formula & symmetry & case & method & equilibrium volume V_0 (GGA-PBE) [Å^3/atom] & ΔE_f (PBE) [eV/atom] & experiment \\
\hline
BaF2 (barium difluoride) & P4/nmm & compare: structure & PBE & 18.81 & -3.816 & BaF2 (Fm-3m): volume 19.86 Å³/atom (diffraction), formation enthalpy -1207.1 kJ/mol (298 K) \\
PbHfO3 (lead hafnium oxide) & R3c & compare: mixture & PBE & 14.57 & -2.506 & PbHfO3 (Pbam): volume 14.10 Å³/atom (100 K, diffraction) \\
KP2Rh4Zn2 & P4/mmm & compare: mixture & PBE & 17.54 & -0.566 & - \\
SnY & Cmcm & compare: elements & PBE & 27.72 & -0.769 & - \\
Ge3KNbO9 & P-6c2 & compare: mixture & PBE & 16.08 & -1.958 & - \\
BiO3Rb & P3 & compare: structure & PBE & 19.63 & -1.114 & - \\
Pb2Fe(CN)6 (lead hexacyanoferrate(II)) & P-3 & compare: mixture & PBE & 17.60 & 0.200 & - \\
Fe2TiSi & Fm-3m & compare: mixture & PBE & 11.51 & -0.694 & - \\
Cs2Li4Mo3O12 & P1 & compare: elements & PBE & 19.65 & -2.182 & - \\
AsAu3Se3 & R3c & compare: mixture & PBE & 25.14 & -0.067 & - \\